Calculated properties

crystal, space group, system, method, remark, result, observed
BaTiF₆ (barium hexafluorotitanate), "R3̄m, no. 166", -, RPA@r²SCAN, -, formation energy -3.80 eV/atom, -
MgFePd₆, "P4/mmm, no. 123", -, HSE, -, density of electronic states g(E) within roughly 0.2 eV on either side of the Fermi level 0.430 states/eV per atom; spin polarization around the Fermi energy -50.21 %; highest spin moment of any atom 3.678 μ_B, -
RbAlPH, P63mc, -, PET-OMAD-S (machine-learned potential), without LO-TO splitting, highest optical phonon frequency at Γ 1649 cm⁻¹, -
MgHg2ZnTe4, R3m, R3m order with 30% unlike pairs, PBEsol+D3, doubtful: it includes the strain energy of another functional's geometry, total energy minus that of the R3m configuration in which 40% of pairs are unlike -1.142 meV per atom, -
Zr₅Se₆Te₄, "P3̄m1, no. 164", biaxially strained by -0.5% in the (0001) plane, r²SCAN+rVV10, -, atomic volume 27.5 Å³/atom, -
Mo2CrTaN4, P-3m1, -, BLYP, -, formation energy -0.68 eV/atom, -
Ca₂Ni₃CuSnSi, "P3m1, no. 156", -, r²SCAN, -, density ρ 5.216 g/cc; average nearest-neighbour interatomic distance 2.526 Å; length of lattice vector a 4.173 Å; lattice constant c 9.848 Å; Sn-site bond length averaged over the 6 nearest neighbours 2.445 Å, -
Ag₂YGaGeO₆, "C2, no. 5", -, HSE, -, onset energy of strong light absorption (abs. coeff. 10/μm) 4.979 eV; R at 589 nm 10.88 %; real refractive index (589 nm) 1.985; extinction coefficient κ (λ = 589 nm) 0.000; real refractive index (193 nm) 2.127; extinction coefficient κ (λ = 193 nm) 1.071, -
NiZrO3, R-3, -, vdW-DF-cx, -, net magnetic moment μ 0.00 Bohr magnetons per atom, -
Cu₃AsS₄, "P4̄3m, no. 215", biaxially strained by -2.4% in the (001) plane, MACE-MPA-0 (machine-learned potential), -, atomic volume 18.4 Å³/atom, unstrained Cu3AsS4 (Pmn21): volume 18.37 Å³/atom (diffraction)
BaSbH, P1, -, TASK, -, hole eff. mass (directional harmonic avg.) 0.614 m_0, -
ScTi₃Bi₂P₂, "P6̄m2, no. 187", "P3m1 configuration, 28% heteroatomic pairs", PET-OMAD-S (machine-learned potential), doubtful: a label or description may not fit the structure that was computed, total energy minus that of the P3m1 configuration in which 24% of pairs are unlike 0.251 meV per atom, -
double perovskite strontium aluminum tantalate, "Fm3̄m, no. 225", "+2% uniaxial deformation along [110], cell otherwise fixed", TPSSh, -, onset energy of strong light absorption (abs. coeff. 10/μm) 5.269 eV; R at 589 nm 11.90 %; real refractive index (589 nm) 2.053; extinction coefficient κ (λ = 589 nm) 0.000; real refractive index (193 nm) 1.753; extinction coefficient κ (λ = 193 nm) 1.251, -
Mg₂Lu₂O₅, "P6₃/mmc, no. 194", -, WC, -, computed energy band gap 2.63 eV, -
SrCaSn₄, "P2/m, no. 10", -, WC, without LO-TO splitting, highest optical phonon frequency at Γ 172 cm⁻¹, -
MgSbS₂I, "C2/m, no. 12", -, TASK, -, computed minimum direct energy gap 1.994 eV, -